First-principles data

* CdBeSeTe (P3m1), (11-20) surface, 6.2 Å film: PBE0@PBE theoretical lowest direct bandgap 3.429 eV
* h-TiAl<sub>2</sub>, (010) surface plane, film 12.1 angstroms in thickness: GGA-PBEsol electronic density of states near the Fermi level (within about 0.2 eV) 0.465 states/eV per atom
* magnesium cadmium zinc telluride MgCdZnTe<sub>3</sub> (P3m1), (11-20) surface plane, film 4.5 angstroms in thickness: PBE0@PBE conduction band minimum below the vacuum level 2.74 eV
* VN (vanadium mononitride) (F-43m): MACE-MPA-0 (machine-learned potential) V/N 10.4 Å^3/atom [expt.: VN (Fm-3m): volume = 8.77 Å³/atom (diffraction)]
* K-Na-Au compound KNaAu<sub>2</sub> (P4/mmm), (110) surface plane, film 10.7 angstroms in thickness: LDA (remark: doubtful: it includes the strain energy of another functional's geometry) surface energy per unit area 0.30 J m⁻²
* zinc-blende boron phosphide (F-43m), (110) surface plane, film 6.4 angstroms in thickness: GGA-PBEsol ionization energy 5.77 eV
* Sc2AsPO8 (I-4m2), neutral Sc vacancy (site 1 of 2), 36-atom cell: r²SCAN total spin moment per cell 2.999 Bohr magnetons, highest spin moment of any atom 0.424 Bohr magnetons
* YIn3O6 (Pm): GGA-PBEsol V/N 12.5 Å^3/atom